Computed values

compound  symmetry  system  lab value  method  remark  result
hexagonal carborundum  P6₃/mmc  (10-10) face, thickness t = 9.9 Å  bulk SiC (6-layer polytype, P63mc): band gap = 3.02 eV (an indirect gap, less the exciton's binding energy, at 4.2 K, by photoluminescence)  PBE+rVV10L  -  calculated Eg 0.00 eV
NiAs-type platinum monobismuthide  -  (11-20) face, thickness t = 6.5 Å  -  DFT (r2SCAN)  doubtful  average DOS within approximately ±0.2 eV of the Fermi level 0.503 states/eV per atom
monoclinic ordered Sn₀.₅Ge₀.₅O₂  P2₁/c  (001) face, thickness t = 10.2 Å  -  DFT-PBEsol  -  surface energy per unit area 1.51 J m⁻²
cadmium diiodide  -  sulfur-on-iodine substitution (S_I) in a sheet, in-plane strain εxx = εyy = +1%, 12.5% S  -  hybrid DFT (HSE06)  -  calculated largest eigenvalue gap in the neighborhood of the Fermi level 2.236 eV; calculated gap between the highest occupied and lowest unoccupied levels 0.950 eV; net spin magnetisation per cell 1 Bohr magnetons; largest single-site spin moment (m_max) 0.478 Bohr magnetons
tetragonal AuPt  P4/mmm  (101) face, thickness t = 9.1 Å  -  DFT-PBE  doubtful: it includes the strain energy of another functional's geometry  surface energy per unit area 1.16 J m⁻²
orthorhombic ditantalum pentoxide  Pbam  -  Ta2O5 (phase not stated): band gap = 3.85 eV (crystalline)  HSE06@PBE  -  calculated largest eigenvalue gap in the neighborhood of the Fermi level 4.829 eV; calculated gap between the highest occupied and lowest unoccupied levels 4.829 eV
Sn4S7Te  P3m1  Al substituting for Sn (site 4 of 4), 6.25% Al  -  r²SCAN+D3(BJ)  -  unit-cell parameter a 3.687 Å; c lattice constant 23.94 Å; average of the 6 shortest interatomic distances from the doping site 2.475 Å; ΔV/V (per-atom volumes) -2.393 %
monoclinic ordered W₀.₅Mo₀.₅Te₂  Cm  two-dimensional (2D) nanosheet, 4 ML  -  HSE06@PBE  doubtful  ionization potential 4.89 eV